Crystal & Space group & Case & measured & Theory & Remark & Result \\
\hline
Bi2O2Se & I4/mmm & - & volume = 18.49 Å³/atom (diffraction) & SCAN & - & cell volume per atom 19 Å³/atom \\
IrGe & Pnma & - & formation enthalpy = -66.2 kJ/mol (by direct synthesis calorimetry) & SCAN & - & E_form -0.4 eV/atom \\
CeRhAs & Pnma & - & - & PBE+D3 & - & E_form -1.1 eV/atom \\
BaV2O6·H2O & P2_12_12_1 & - & - & r2SCAN & - & E_form -2.4 eV/atom \\
NaAsSe2 & Pbca & - & - & r2SCAN+rVV10 & - & cohesive energy E_coh 3.04 eV/atom \\
Ca2AlNbO6 & P21/c & - & static permittivity = 27 (ceramic, at 7.02 GHz) & B3LYP & - & static relative permittivity 26 \\
zinc blende InAs & F-43m & cell and ions relaxed in r2SCAN+rVV10 & band gap = 0.36 eV (cubic, 300 K) & CAM-B3LYP & - & computed band-gap energy 2.4 eV \\
WAg2O4 & Pnn2 & - & - & r2SCAN+rVV10 & - & cohesive energy E_coh 5.17 eV/atom \\
sulvanite VCu3S4 & - & - & - & r2SCAN+rVV10 & - & NAC-corrected ω_max at Γ 459 1/cm \\
Hg2SO4 & P2/c & - & formation enthalpy = -175 kcal/mol (calorimetry) & revPBE+D3 & - & E_form -0.9 eV/atom \\
Mn2BaP2 & I4/mmm & - & Debye temperature = 348 K (ThCr2Si2-type tetragonal, single crystal, calorimetric, low-temperature heat capacity) & HSE06+D3 & - & Debye temperature θD 340 K \\
rock salt RbCl & - & - & zone-centre TO phonon = 118 cm⁻¹ (single crystal, far-infrared absorption) & r2SCAN+D4 & - & zone-center TO phonon frequency 121 1/cm \\
anatase (TiO2) & - & - & volume = 11.35 Å³/atom (298 K, diffraction) & HSE06 & - & cell volume per atom 11 Å³/atom \\
antifluorite Rb2S & Fm-3m & - & a = 7.65 Å (antifluorite) & HSEsol & - & unit-cell parameter a 7.665 angstrom \\
FeBaSi4O10 & P4/ncc & - & a = 7.495, c = 16.05 Å (gillespite, X-ray diffraction) & vdW-DF-cx & - & unit-cell parameter a 7.541 angstrom; cell parameter along the c axis 16.190 angstrom \\
A15 V3Si & Pm-3n & - & a = 4.725 Å (Cr3Si type, alloy containing 0.29 at.% B) & LDA & - & unit-cell parameter a 4.606 angstrom \\
Al2ZnO4 spinel & Fd-3m & - & - & HSE06 & - & NAC-corrected ω_max at Γ 837 1/cm \\
Ni2P & P-62m & - & - & r2SCAN+rVV10 & - & cohesive energy E_coh 4.96 eV/atom \\
bixbyite-type Tm2S3 & - & with r2SCAN cell and atomic positions & - & DD-r2SCANH & 4f levels left out & computed Eg (direct) 3.72 eV \\
ceria (CeO2) & Fm-3m & - & bulk modulus = 195 GPa (cubic fluorite, single crystal, high-pressure single-crystal XRD) & r2SCAN & - & compression modulus 190 GPa \\
CuSr2O2Br2 & I4/mmm & - & volume = 19.50 Å³/atom (diffraction) & RPBE & it relaxed far from the starting structure & cell volume per atom 26 Å³/atom \\
gadolinium gallium garnet (Ga5Gd3O12) & - & - & a = 12.376 Å (garnet, flux grown) & HSE06+D3 & - & unit-cell parameter a 12.285 angstrom \\
C15 CaAl2 & Fd-3m & - & volume = 21.49 Å³/atom (diffraction) & r2SCAN & - & cell volume per atom 21 Å³/atom \\
1T-TiS2 & P-3m1 & - & cohesive energy = 4.94 eV per atom (heats of formation) & r2SCAN & - & cohesive energy E_coh 5.03 eV/atom \\